Calculated properties

At the AM05 level, Ti2PbBaO6 (Pmm2, #25) (under biaxial strain of -3% in the (100) plane) (remark: doubtful: it relaxed to a cell whose proportions differ from the given one's by over 8%) shows a volume of 12 Å³/atom. At the DFT-LDA level, Ga3Ta2Hf3 (P63/mcm, #193) shows a volume of 17 Å³/atom. Measurements on Te (P3121) find a volume of 33.77 Å³/atom (diffraction). At the r2SCAN+rVV10+SOC level, trigonal tellurium (P3121, #152) shows a volume of 34 Å³/atom. According to PET-MAD-S 1.6 (machine-learned potential), GaTlPAs (Pmm2, #25) (ε_[001] = -1%, uniaxial) has a volume of 25 Å³/atom. According to rVV10, VScBr6 (P-31m, #162) has a volume of 29 Å³/atom. At the SevenNet-l3i5 (machine-learned potential) level, PtSmSi3 (I4mm, #107) (under biaxial strain of -0.5% in the (001) plane) shows a volume of 18 Å³/atom. According to DFT (PBE), TaW3Si8 (Pmmm) (+2% biaxial strain in the (001) plane) has a volume of 14 Å³/atom. In the lab, unstrained AgTaO3 (R3c) shows a volume of 12.10 Å³/atom (diffraction). At the DFT (PBEsol) level, AgTaO3 (Pm-3m) (-2% biaxial strain in the (001) plane) shows a volume of 12 Å³/atom. According to DFT (PBE), TiZr2TaSi4 (Pmm2) (+2.4% uniaxial strain along [010]) has a volume of 17 Å³/atom. At the DFT (PBE) level, Lu5Fe2C7 (Cmmm) shows a volume of 13 Å³/atom. At the PET-OMAD-S (machine-learned potential) level, NiPt3Si4 (Pm, #6) (under biaxial strain of -1% in the (001) plane) shows a volume of 14 Å³/atom. At the PBE+D3(BJ) level, Ti2Ta2S5Se3 (Pm, #6) shows a volume of 20 Å³/atom. At the DFT (PBEsol) level, TaAl (C2/m) shows a volume of 17 Å³/atom. Measurements on Cu (Fm-3m) find a volume of 11.81 Å³/atom (diffraction). According to GFN1-xTB (tight binding), Cu (copper) has a volume of 14 Å³/atom. At the DFT (PBE) level, Sn3Si4C5Ge2 (Cm, #8) shows a volume of 16 Å³/atom. Experiment gives CsO3Cl (R3m) a volume of 19.67 Å³/atom (298 K, diffraction). At the DFT (PBEsol) level, CsO3Cl (Pnma, #62) shows a volume of 22 Å³/atom. At the PET-MAD-S 1.6 (machine-learned potential) level, Sn5Ge11 (P3m1, #156) (P = 1 GPa) shows a volume of 26 Å³/atom. At the PET-OMAD-S (machine-learned potential) level, SnGe3 (P3m1, #156) (ε_[0001] = -1.2%, uniaxial) shows a volume of 26 Å³/atom. Experiment gives PbAgLi2 (F-43m) a volume of 18.61 Å³/atom (diffraction). According to RPBE+SOC, PbAgLi2 (F-43m, #216) has a volume of 20 Å³/atom. According to DFT (PBEsol), Co3Mn (P4/mmm, #123) (under biaxial strain of -1% in the (001) plane) has a volume of 11 Å³/atom. According to SevenNet-0 (machine-learned potential), Zn3W (Pm-3m, #221) has a volume of 14 Å³/atom. At the EAM (force field) level, NiPtFe6 (P4/mmm, #123) (under biaxial strain of -0.75% in the (110) plane) (remark: doubtful: it relaxed to a cell whose proportions differ from the given one's by over 8%) shows a volume of 11 Å³/atom. In the lab, unstrained PtHfSi (Pnma) shows a volume of 15.91 Å³/atom (diffraction). According to PET-MAD-S 1.6 (machine-learned potential), PtHfSi (Pnma, #62) (under biaxial strain of +3.6% in the (001) plane) has a volume of 17 Å³/atom. According to DFT (PBEsol), CuSbC2O6 (R-3, #148) (P = 4.5 GPa) has a volume of 11 Å³/atom. At the PET-OMat-S (machine-learned potential) level, FeSi-type ruthenium monosilicide shows a volume of 13 Å³/atom. According to GFN1-xTB (tight binding), VMoW2S8 (Pmm2, #25) (under biaxial strain of +1.5% in the (010) plane) has a volume of 17 Å³/atom. At the PET-MAD-S 1.6 (machine-learned potential) level, Zn6MoV (P4/mmm, #123) (under biaxial strain of +2.4% in the (100) plane) shows a volume of 14 Å³/atom. At the DFT (PBEsol) level, SnCuAg (I4mm, #107) (P = 16 GPa) shows a volume of 15 Å³/atom. As measured, DyBi2O4Cl (P4/mmm) has a volume of 16.52 Å³/atom (diffraction). According to DFT (PBE), DyBi2O4Cl (P4/mmm) has a volume of 17 Å³/atom. According to PET-MAD-S 1.6 (machine-learned potential), Ni2PAs (Amm2, #38) has a volume of 13 Å³/atom. According to DFT (PBEsol), GaIn2Sc2N5 (R3m, #160) (ε_[0001] = +3%, uniaxial) has a volume of 12 Å³/atom. As measured, NbLaBa2O6 (C2/m) has a volume of 16.10 Å³/atom (diffraction). At the RPBE level, NbLaBa2O6 (C2/m, #12) shows a volume of 17 Å³/atom.